Calculated properties

Experiment gives Sr3Au8Sn3 (Pnnm) a volume of 22.72 Å³/atom (273 K, diffraction). Sr3Au8Sn3 in Immm was studied in r2SCAN, where its average volume per atom equals 24 Å³/atom.

Experimentally, CdGa2Se4 (I-4) has a band gap of 2.43 eV (defect chalcopyrite, 298 K). Within HSEsol, defect chalcopyrite cadmium gallium selenide is found to have a calculated VBM–CBM gap of 2.4 eV.